DFT results

Within SevenNet-0 (machine-learned potential), Se5Ta2 [C2/m] (remark: doubtful: it relaxed to a cell whose proportions differ from the given one's by over 8%) is found to have an E_f of -0.50 eV atom⁻¹.
Within r2SCAN+rVV10, Mg4N4V [P-43m] ((001) in-plane biaxial strain of -2.4%) is found to have a density of states within about 0.2 eV of the Fermi energy of 0.295 states/eV per atom, a spin polarisation in the vicinity of the Fermi level of 100 % and a highest spin magnetic moment among all atomic sites of 1.075 μ_B.
Within PET-OMat-S (machine-learned potential), TiZrC2 [P63mc] is found to have an elastic constant C44 of 89.05 GPa and a Hill-averaged Poisson ratio of 0.368.
Within DFT-PBE, AuB3P3 [Pm] is found to have an E_f of 0.15 eV atom⁻¹.
Within DFT-PBE, LuO3Y [P3m1] (-1% axial strain in the [11-20] direction) is found to have a ΔE vs. the undeformed cell of 0.241 meV/atom and a tension-positive uniaxial stress of -0.559 GPa.
Pb3HfTi2O9 [P-3m1] (-1% biaxial strain in the (10-10) plane) was studied in DFT-PBE, where its ΔE vs. the undeformed cell equals 2.257 meV/atom and its average in-plane stress (tensile positive) equals -2.550 GPa.
Within DFT-PBE, LuNbO8Si2 [I-4m2] (remark: without LO-TO splitting) is found to have a highest phonon wavenumber at q = 0 (without LO–TO splitting) of 1026 cm⁻¹.
F6MnRb3 [P-1] was studied in PBE+U, where its highest spin magnetic moment among all atomic sites equals 3.820 μ_B.
Within DFT-PBE, Al7Co2Cu3Ru2 [P4mm] ((001) in-plane biaxial strain of +1.6%) is found to have a density of states within about 0.4 eV of the Fermi energy of 0.424 states/eV per atom, a spin polarisation in the vicinity of the Fermi level of -0.05 %, a highest spin magnetic moment among all atomic sites of 0.381 μ_B, a ΔE vs. the undeformed cell of 3.589 meV/atom and an average in-plane stress (tensile positive) of 2.469 GPa.
Within DFT-r2SCAN, Mo3N4Ti [P-6m2] is found to have a density of states within about 0.2 eV of the Fermi energy of 0.436 states/eV per atom.
GeO8Si2Zr [C2] was studied in DFT-PBEsol, where its E_f equals -2.64 eV atom⁻¹.
Within GFN1-xTB (tight binding), CoNi2Si6 [I4/mmm] (-0.5% biaxial strain in the (110) plane) (remark: doubtful: it relaxed to a cell whose proportions differ from the given one's by over 8%) is found to have an atomic volume of 14.5 Å^3/atom.
Within PBE+D3(BJ), Mo2SSe3 [P3m1] (+1% biaxial strain in the (0001) plane) (remark: doubtful) is found to have a conduction-band effective mass of 0.60 mₑ.
BiKO6Zr2 [P4/mmm] was studied in DFT-PBE, where its conduction-band effective mass equals 0.45 mₑ.
HgSSeZn [R3m] was studied in Stillinger-Weber (force field), where its incompressibility equals 70 GPa.
Within DFT-PBE, BiHfKO6Sr [F-43m] ((111) in-plane biaxial strain of +1.5%) (remark: doubtful) is found to have a conduction-band effective mass of 0.28 mₑ.
Within DFT-PBE, Al2NiPtRu [I4mm] is found to have an E_f of -0.32 eV atom⁻¹.
CoFe2In [P4/mmm] was studied in DFT-PBE, where its lowest Γ-point phonon frequency excluding acoustic modes (imaginary reported as negative) equals 81.96 cm⁻¹.
Within MACE-MPA-0 (machine-learned potential), InB5As2Sb4 [P3m1] is found to have an E_f of 0.31 eV atom⁻¹.
Within DFT (LDA), GaAlNP [P3m1] is found to have an E_f of -0.66 eV atom⁻¹.
GaInO3 [R3c] (+0.8% axial strain in the [11-20] direction) was studied in HSE06@PBE, where its calculated Eg (direct) equals 3.346 eV. Experimentally, unstrained GaInO3 (β-Ga2O3 type, C2/m) has a band gap of 3.3 eV (approximate).
Within MACE-MPA-0+D3(BJ) (machine-learned potential), GaInTe2 [P-6m2] (remark: without LO-TO splitting) is found to have a highest phonon wavenumber at q = 0 (without LO–TO splitting) of 240 cm⁻¹.
Within optB88-vdW, gamma-gallium monoselenide ((0001) in-plane biaxial strain of -1%) is found to have a conduction-band effective mass of 0.10 mₑ. When unstrained GaSe (hexagonal, P63/mmc) is measured, the electron mass is 1.6 m_e (along c).
Si2N2O [Cmc21] was studied in DFT-PBEsol, where its cell parameter a equals 8.931 angstrom, its unit-cell parameter b equals 5.521 angstrom, its c-axis lattice parameter equals 4.868 angstrom, its mass density equals 2.773 g/cm^3, its average nearest-neighbour interatomic distance equals 1.671 angstrom and its min. O–1NN distance equals 1.633 angstrom. Measurements on it find a = 8.843, b = 5.473, c = 4.835 Å (diffraction, on the paper's own axes) and a density of 2.84 g/cm³ (sinoite).
Within GW (G0W0@PBEsol), tungsten(IV) sulfide [P63/mmc] ((0001) in-plane biaxial strain of -2%) is found to have a calculated VBM–CBM gap of 1.38 eV. Measurements on unstrained WS2 (P63/mmc) find a band gap of 1.4 eV (bulk, indirect).
Within DFT-PBEsol, B12C2Ga [R-3m] (+1.2% axial strain in the [0001] direction) is found to have an atomic volume of 7.9 Å^3/atom.
HfO4Sn [Cmmm] was studied in DFT-PBE, where its distance from oxygen to the furthest atom in its first coordination sphere equals 2.102 angstrom.
Within DFT-PBEsol, Co3Mn2S2 [R-3m] is found to have a net magnetic moment μ of 1.05 μB/atom.
CoMnNi6 [C2/m] was studied in MEAM (force field), where its atomic volume equals 11.1 Å^3/atom.
Within LDA (VWN), sodium iodide [P63/mmc] (remark: doubtful: it includes the strain energy of another functional's geometry) is found to have an energy relative to the rock-salt phase of 68.73 meV/atom.
CoFe2H6Y [Amm2] was studied in DFT (LDA), where its atomic volume equals 7.0 Å^3/atom.
CoCuNb2 [P4/mmm] (-2% axial strain in the [110] direction) was studied in DFT-PBE, where its density of states within about 0.4 eV of the Fermi energy equals 0.960 states/eV per atom, its highest spin magnetic moment among all atomic sites equals 0.681 μ_B, its ΔE vs. the undeformed cell equals 0.631 meV/atom and its tension-positive uniaxial stress equals -0.691 GPa.